DFT results

With PET-OMAD-S (machine-learned potential), we obtain for In4AlAsSb4 (space group R-3m) an atomic volume of 25.5 A^3/atom.

With r2SCAN meta-GGA, we obtain for PdO2 (space group #141) a DOS within ~0.2 eV of EF of 0.427 states/eV per atom.

Calculations on InAlN2 (space group #156) with r2SCAN meta-GGA yield an atomic volume of 12.9 A^3/atom.

Calculations on AgCuPtSn (space group F-43m) with DFT (PBEsol) yield a ρ of 12.59 g/cm³, an average distance from each atom to its closest neighbor of 2.749 Å, a unit cell dimension a of 6.350 Å and an average of the 8 shortest interatomic distances from the Pt site of 2.749 Å.

With MACE-MPA-0 (machine-learned potential), we obtain for Cs2AuBiI6 (space group #123) a c44 of 5.24 GPa.

Calculations on L12 Ni3Ge (space group #221) (at 8 GPa) with DFT (PBEsol) yield an average vF of 1.664 10⁵ m/s.

Calculations on Al3NP2 (space group #156) (+3% biaxial strain in the (0001) plane, other dimensions held) with B3LYP yield a calculated band-gap energy of 1.46 eV.

Calculations on HfN (space group #225) (on the lattice of TiN) with DFT-LDA yield a DOS within ~0.2 eV of EF of 0.239 states/eV per atom and an average vF of 13.05 10⁵ m/s.

Calculations on CsCl-type MnZn with MACE-MPA-0 (machine-learned potential) yield an atomic volume of 13.7 A^3/atom. When MnZn (Pm-3m) is measured, the volume is 14.47 Å³/atom (diffraction).

With WC, we obtain for VTeF2 (space group #123) (remark: not the ground state) an enthalpy of formation of -1.89 eV atom⁻¹.

With r2SCAN meta-GGA, we obtain for ZrTiNb2N4 (space group #160) (+1% biaxial strain in the (0001) plane) a unit cell dimension a of 3.156 Å, a c-axis lattice parameter of 30.27 Å, a ρ of 7.267 g/cm³, an average distance from each atom to its closest neighbor of 2.197 Å, a min. Zr–1NN distance of 2.247 Å and a d_max from Zr to its first coordination shell of 2.268 Å.

With DFT (PBE), we obtain for ZrNiSn (space group #189) a ρ of 8.196 g/cm³, an average distance from each atom to its closest neighbor of 2.655 Å, a unit cell dimension a of 6.923 Å, a c-axis lattice parameter of 3.933 Å and an average of the 12 shortest interatomic distances from the Sn site of 2.960 Å. Experimentally, ZrNiSn (MgAgAs type, F-43m) has a density of 7.81 g/cm³ (X-ray density, X-ray powder diffraction).

With DFT (PBE), we obtain for Sr2HfTaO6 (space group C2/m) an average of the 6 shortest interatomic distances from the Ta site of 2.034 Å.

Calculations on Hf4S5SeTe2 (space group #156) (on the lattice of Mo4S5SeTe2) with rev-vdW-DF2 yield an average distance from each atom to its closest neighbor of 2.564 Å and an average of the 6 shortest interatomic distances from the Hf site of 2.612 Å.

Calculations on Bi2FeAlO6 (space group P4/mmm) (at 3 GPa) with SevenNet-l3i5 (machine-learned potential) yield an atomic volume of 11.2 A^3/atom.

Calculations on fcc Pd with DFT (PBEsol) yield a bulk modulus B0 of 203 GPa. In experiments on it, the bulk modulus is 180.8 GPa (298 K, isothermal).

Calculations on MoReSe4 (space group #8) with PBE+D3(BJ) yield an enthalpy of formation of -0.40 eV atom⁻¹.

Calculations on InGaP2 (space group R3m) (-2% biaxial strain in the (0001) plane) with DFT (PBE) yield a hole conductivity effective mass (directional harmonic mean) of 0.181 m0, a strain energy per atom of 9.076 meV/atom and an avg. in-plane stress (+ = tension) of -3.093 GPa.

Calculations on YSc2N3 (space group #164) (-3% biaxial strain in the (0001) plane) with MACE-MPA-0 (machine-learned potential) yield an atomic volume of 12.0 A^3/atom.

With DFT (PBE), we obtain for Ge7Si (space group #35) (-1% biaxial strain in the (001) plane) an atomic volume of 23.6 A^3/atom.

With DFT (PBEsol), we obtain for B2 CoAl (+1% biaxial strain in the (001) plane) (remark: without LO-TO splitting) a highest optical phonon frequency at Γ of 332 cm⁻¹.

Calculations on Li2TiWO6 (space group #146) (-2.25% uniaxial strain along [0001]) with PET-OMAD-S (machine-learned potential) yield a strain energy per atom of 3.178 meV/atom and an axial stress under uniaxial loading (tensile positive) of -4.528 GPa.

With DFT (PBEsol), we obtain for Ba2MnVO6 (space group #25) (+1.5% biaxial strain in the (001) plane) an atomic volume of 12.3 A^3/atom.

With vdW-DF-cx, we obtain for fluorite MgF2 (space group Fm-3m) (-3% uniaxial strain along [110], other dimensions held) a hole conductivity effective mass (directional harmonic mean) of 1.998 m0, a strain energy per atom of 4.807 meV/atom and an axial stress under uniaxial loading (tensile positive) of -5.066 GPa.